DFT results

We ran r2SCAN on orthorhombic ordered TiSi0.5Ge0.5 in Pmmm and found that its unit cell dimension a is 3.649 Å, its lattice parameter b is 3.766 Å and its length of lattice vector c is 4.448 Å. We ran optB88-vdW on a neutral Pt vacancy (next to 12 Pt) in MoPt7 in I4/mmm (40-atom cell, Pt-rich) (remark: doubtful: it includes the strain energy of another functional's geometry) and found that its E_form is 1.07 eV. We ran PBEsol on a (100) film of MgZrSb (about 11 Å thick (on the ordered crystal's own axes), with Zn for the outermost Mg) and found that its N(E) within ~0.2 eV of E_F is 0.451 states/eV per atom. We ran WC on orthorhombic Sr2PtH6 (110) in Cmce (thickness t = 7.7 Å) (remark: doubtful: it includes the strain energy of another functional's geometry) and found that its surface energy is 0.66 J m⁻². When tetragonal Y5RuIr4 in P4/mmm is calculated with r2SCAN, the E_f is -0.77 eV atom⁻¹. When orthorhombic lead dichloride (110) (thickness t = 7.2 Å) is calculated with HSEsol, the calculated band-gap energy is 4.25 eV. In experiments on PbCl2 (Pnma), the band gap is 4.86 eV (probably a direct gap, at an unstated temperature, from optical spectra, on microcrystals embedded in NaCl). We ran r2SCAN+SOC on monoclinic Sc5GeSe5 (100) in C2/m (thickness t = 17.1 Å) and found that its work function is 3.72 eV. We ran r2SCAN on tetragonal Zn2SnSiAs4 in I-42m and found that its unit cell dimension a is 5.702 Å and its length of lattice vector c is 11.43 Å. We ran HSEsol on a Cd(In) center in CsCl-type RhIn (1 of 16 replaced) and found that its N(E) within ~0.4 eV of E_F is 0.341 states/eV per atom. When Ag2Ga2STe3 in C2 is calculated with HSE06, the unit cell dimension a is 13.05 Å, the lattice parameter b is 6.293 Å, the length of lattice vector c is 6.162 Å, the mass density is 5.648 g/cc, the mean distance to the closest neighbouring atom is 2.502 Å and the ∠(a, c) of the conventional cell is 116.5 degrees. We ran PET-OMAD-S (machine-learned potential) on hexagonal TiV2 in P6_3/mmc and found that its average volume per atom is 14.3 Å^3/atom. We ran r2SCAN on geikielite (MgTiO3) in R-3 and found that its calculated largest gap near E_F is 4.037 eV and its calculated HOMO-LUMO energy gap ΔE_HL is 4.037 eV. Measurements on it find a band gap of 3.7 eV (298 K).